Computed values

Calculations on TaNb2W3C5 in Cm with r2SCAN yield a mean separation ⟨d⟩ between niobium and its 5 closest neighbors of 2.223 angstrom and a mean separation ⟨d⟩ between tantalum and its 5 closest neighbors of 2.173 angstrom.
Calculations on Li4H8O4BrCl3 in No. 6 with PBEsol yield a total (electronic + ionic) dielectric constant of 10.
Calculations on the (11-20) face of In3NPSb in No. 156 (4.0-Å-thick slab) with PBEsol yield a surface formation energy of 0.3 J/m².
With MS2, we obtain for a Te substitutional on Cl (TeCl) in α-beryllium chloride (Te doping level: 25%) a net μ_spin per cell of 1 μ_B and a largest single-site spin moment (m_max) of 0.387 μ_B.
With PET-OMat-S (machine-learned potential), we obtain for a neutral vacant Cd site (VCd) in Cd3ZnSSe3 in No. 160 (relative to the pure elements, supercell of 32 atoms) a defect formation enthalpy ΔHf of 3.2 eV.
With PBE+D3(BJ), we obtain for the (11-20) face of Si2CGe in No. 156 (8.6-Å-thick slab) (remark: doubtful: it includes the strain energy of another functional's geometry) a surface formation energy of 0.5 J/m².
Calculations on a 2D slab of 1T-tin diselenide (thickness of 2 layers) with PBE+D3(BJ) yield a conduction-band effective mass of 0.31 mₑ.
Calculations on CsKAgSbCl6 in No. 216 with PET-MAD-S 1.6+D3(BJ) (machine-learned potential) yield a volume per atom of 30 Å³ per atom.
Calculations on a 2D slab of Mo2SeTe3 in No. 6 (1L) with PET-MAD-S 1.6 (machine-learned potential) (remark: doubtful: it includes the strain energy of another functional's geometry) yield an E_f of -0.4 eV/atom.
With r2SCAN, we obtain for the (10-10) face of w-boron nitride (11.0-Å-thick slab) a VBM depth below vacuum of 6.6 eV.
With EAM (force field), we obtain for the (100) face of TaMo2 in No. 69 (7.9-Å-thick slab) a surface formation energy of 2.5 J/m².
Calculations on a neutral Ge vacancy (site 2 of 2) in GeSi2N4 in Pm (28-atom cell) with PBEsol yield an average nearest-neighbor outward relaxation at the defect site of -0.010 angstrom and a maximum change in position of a host atom of 0.226 angstrom.
With PET-OMat-S (machine-learned potential), we obtain for the (11-20) face of TlBiSeTe in No. 160 (8.7-Å-thick slab) a surface formation energy of 0.2 J/m².
Calculations on a neutral interstitial F atom (F_i) in rutile germania in No. 136 (24 atoms per supercell) with LDA yield a net μ_spin per cell of 1 μ_B and a largest single-site spin moment (m_max) of 0.664 μ_B.
Calculations on TaNb3AsP3 in Cm with r2SCAN yield a mean separation ⟨d⟩ between niobium and its 6 closest neighbors of 2.563 angstrom and a mean separation ⟨d⟩ between tantalum and its 6 closest neighbors of 2.556 angstrom.
With PET-OMat-S (machine-learned potential), we obtain for a Ge substitutional on P (GeP) (site 2 of 3) in Nb4AsP3 in No. 9 (1/12 substitution) a substitution energy of 1.6 eV.
With RPBE, we obtain for the (010) face of orthorhombic nickel germanide in No. 62 (6.9-Å-thick slab) a surface formation energy of 1.3 J/m².
Calculations on a neutral Te antisite on the Sn site (TeSn) in SnSb2Te4 in No. 166 (relative to the pure elements, supercell of 28 atoms) with r²SCAN+rVV10 yield a defect formation enthalpy ΔHf of 1.6 eV.
With PBEsol, we obtain for a Ga substitutional on Si (GaSi) (site 3 of 5) in Ge3Si5 in No. 156 (1/20 substitution) a unit-cell edge length a of 3.892 angstrom, a c-axis lattice parameter of 12.90 angstrom, a mean distance between the dopant and its 4 nearest neighbours of 2.421 angstrom and a change in cell volume per atom of 0.372 %.
Calculations on the (10-10) face of MgNi2O3 in No. 164 (10.3-Å-thick slab) with PW91 (remark: doubtful: it includes the strain energy of another functional's geometry) yield a surface formation energy of 2.3 J/m².
With r2SCAN, we obtain for NaLiTaNbO6 in No. 146 a mh* (harmonic average over directions) of 2.825 mₑ and a mixing energy relative to Li2TaNbO6 and Na2TaNbO6 in the R3 structure of 17.55 meV/atom.
Calculations on a Ge substitutional on Al (GeAl) in InAlAsSb in No. 160 (1/7 substitution) with PBEsol yield an average DOS within approximately ±0.4 eV of the Fermi level of 0.146 states/eV per atom.
With SevenNet-0+D3(BJ) (machine-learned potential), we obtain for a 2D slab of Sn2S3Se in No. 11 (1L) a cleavage energy Ecl of 0.3 J/m².
Calculations on a 2D slab of GeSnSTe in No. 38 (1L) with rev-vdW-DF2 (remark: doubtful) yield a VBM depth below vacuum of 4.5 eV.
With r2SCAN, we obtain for Sn2Si3C4Ge in No. 1 (remark: doubtful: it includes the strain energy of another functional's geometry) a mixing energy relative to Si5C4Ge and Sn5C4Ge in the I-4 structure of 44.93 meV/atom.
Calculations on Hf8AlGe3 in P422 with PBEsol yield an E_f of -0.6 eV/atom.
Calculations on beta-silicon nitride with vdW-DF-cx yield a calculated lowest direct band-gap energy E_dir of 4.398 eV. In the lab, Si3N4 (c (cubic), Fd-3m) shows a band gap of 4.8 eV.
With PET-MAD-S 1.6+D3(BJ) (machine-learned potential), we obtain for LiH in Fm-3m an ω_max(Γ) of the simulation cell of 1031 1/cm.
With PBE, we obtain for the (110) face of YAl2N3 in No. 36 (10.0-Å-thick slab) (remark: doubtful: it includes the strain energy of another functional's geometry) a surface formation energy of 1.6 J/m².
Calculations on a 2D slab of In6TeS2Se3 with PBE (remark: doubtful) yield a VBM depth below vacuum of 5.9 eV.
Calculations on B20 manganese monosilicide with PBEsol yield a volume per atom of 11 Å³ per atom. Measurements on MnSi (P213) find a volume of 11.82 Å³/atom (diffraction).
With PBEsol, we obtain for a Si substitutional on Sb (SiSb) in Ir2SbAsS2 in No. 4 (1/4 substitution) a unit-cell edge length a of 5.870 angstrom, a length of lattice vector b of 5.872 angstrom, a c-axis lattice parameter of 5.869 angstrom, a mean distance between the dopant and its 4 nearest neighbours of 2.398 angstrom and a change in cell volume per atom of -2.011 %.